{"formula": "SiSe2", "sg": "I-42d", "xc": "PBE0@PBE", "calculated direct gap Eg,dir [eV]": 4.195}
{"formula": "CdS₄SeTeZn₅", "sg": "Cm, no. 8", "xc": "GLLB-SC", "direction-averaged hole mass mh (harmonic mean) [m0]": 0.509}
{"formula": "Al₂BaP₂", "sg": "P6₃/mmc, no. 194", "case": "(11-20) surface, 7.9 Å film", "xc": "BLYP", "EA [eV]": 1.92}
{"formula": "L12 FePt₃", "case": "Ru at the Fe position, 12.5% Ru", "xc": "revPBE", "remark": "not the ground state; doubtful", "DOS within ~0.4 eV of EF [states/eV per atom]": 1.016, "spin polarization P close to the Fermi level [%]": -29.48, "net spin magnetic moment per cell [Bohr magnetons]": 28.67, "largest local magnetic moment (spin contribution) [Bohr magnetons]": 3.387}
{"formula": "copper diphosphide", "sg": "P2₁/c, no. 14", "xc": "LAK", "calculated maximum bandgap in the neighbourhood of the Fermi energy [eV]": 1.143, "calculated energy of the lowest unoccupied state relative to the highest occupied state [eV]": 1.143, "experiment": "band gap = 1.55 eV (optical absorption edge at room temperature)"}
{"formula": "GaIn₂Sb₃", "sg": "Imm2, no. 44", "case": "(010) surface, 20.3 Å film", "xc": "LAK", "E_vac − E_VBM [eV]": 4.59}
{"formula": "ordered MoS₀.₂₅Se₁.₇₅", "sg": "Pm, no. 6", "case": "neutral Se-on-Mo antisite (site 1 of 4), 24-atom cell, from the pure elements", "xc": "r2SCAN+rVV10", "remark": "doubtful: it includes the strain energy of another functional's geometry", "formation energy [eV]": 5.87}
{"formula": "sodium chloride", "xc": "DFT-PBEsol", "calculated direct gap Eg,dir [eV]": 5.020, "experiment": "band gap = 8.6 eV (298 K)"}
{"formula": "TiRuO4", "sg": "Cmmm", "case": "(010) surface, 6.6 Å film", "xc": "DFT-HSE06", "remark": "doubtful: this k-mesh is coarse for a metal", "E_vac − E_VBM [eV]": 6.27}
{"formula": "MoSi₆W₂", "sg": "C2/m, no. 12", "xc": "DFT-PBE", "volume [Å3/atom]": 13.6}
{"formula": "ordered Ga₀.₅Al₁.₅O₃", "sg": "R3, no. 146", "case": "Pb at the Al position (site 2 of 3), 1 in 12", "xc": "DFT-PBEsol", "ΔE_sub [eV]": 8.15}
{"formula": "manganese", "sg": "Fm-3m, no. 225", "case": "(110) surface, 5.0 Å film", "xc": "WC", "remark": "doubtful: it includes the strain energy of another functional's geometry", "γ_surf [J/m2]": 3.40}
{"formula": "FeS₂Ti", "sg": "P-3m1, no. 164", "case": "(10-10) surface, 8.7 Å film", "xc": "vdW-DF2", "remark": "doubtful: it includes the strain energy of another functional's geometry", "γ_surf [J/m2]": 0.59}
{"formula": "Ge₅Si", "sg": "Imm2, no. 44", "case": "neutral Si self-interstitial, under -0.75% of biaxial strain in the (001) plane, 54-atom cell, Ge-rich", "xc": "WC", "remark": "doubtful: it includes the strain energy of another functional's geometry", "formation energy [eV]": 3.36}
{"formula": "cadmium oxide", "sg": "Fm-3m, no. 225", "case": "neutral Cd self-interstitial, 32-atom cell, O-rich", "xc": "SevenNet-l3i5 (machine-learned potential)", "formation energy [eV]": 5.70}
{"formula": "Ac2ZnPb", "sg": "Fm-3m", "case": "La substituting for Ac, 1 in 16", "xc": "DFT-r2SCAN", "a [angstrom]": 8.087, "mean dopant–neighbour distance over the 8 closest atoms [angstrom]": 3.462, "change in cell volume per atom [%]": -0.695}
{"formula": "PbS₂Sn", "sg": "R-3m, no. 166", "case": "(10-10) surface, 7.3 Å film", "xc": "DFT-PBEsol", "E_vac − E_VBM [eV]": 5.06}
{"formula": "TiTaNbC3", "sg": "I4mm", "case": "(110) surface, 6.7 Å film", "xc": "r2SCAN+rVV10", "remark": "doubtful: it includes the strain energy of another functional's geometry", "γ_surf [J/m2]": 1.88}
{"formula": "As₃Ga₂In₄P₃", "sg": "P1, no. 1", "xc": "DFT-PBEsol", "remark": "doubtful: it relaxed to a cell whose proportions differ from the given one's by over 8%", "direction-averaged hole mass mh (harmonic mean) [m0]": 0.050, "ΔH_mix relative to In₂GaP₃ (Imm2) and In₂GaAs₃ (Imm2) [meV atom⁻¹]": 8.856}
{"formula": "MoSe₄Sn", "sg": "P-6m2, no. 187", "xc": "PBE+D3(BJ)", "a [angstrom]": 3.511, "c-axis length [angstrom]": 12.47}
{"formula": "HgIn₂", "sg": "I4/mmm, no. 139", "case": "(100) surface, 6.8 Å film", "xc": "DFT-PBE", "DOS within ~0.2 eV of EF [states/eV per atom]": 0.495}
{"formula": "FeKSe₂", "sg": "C2/c, no. 15", "case": "neutral vacant Fe site, 32-atom cell", "xc": "r2SCAN+rVV10", "net spin magnetic moment per cell [Bohr magnetons]": 2, "largest local magnetic moment (spin contribution) [Bohr magnetons]": 3.345}
{"formula": "ordered Mg₀.₅Cd₀.₅ZrNi₂In", "sg": "Amm2, no. 38", "xc": "DFT-PBEsol", "remark": "doubtful: the cell and its end members may not have kept one structure", "ΔH_mix relative to MgZrNi₂In (Cmmm) and CdZrNi₂In (Cmmm) [meV atom⁻¹]": -1.105}
{"formula": "H2Cd2O2BrCl", "sg": "P3m1", "case": "(11-20) surface, 7.4 Å film", "xc": "DFT-r2SCAN", "EA [eV]": 3.94}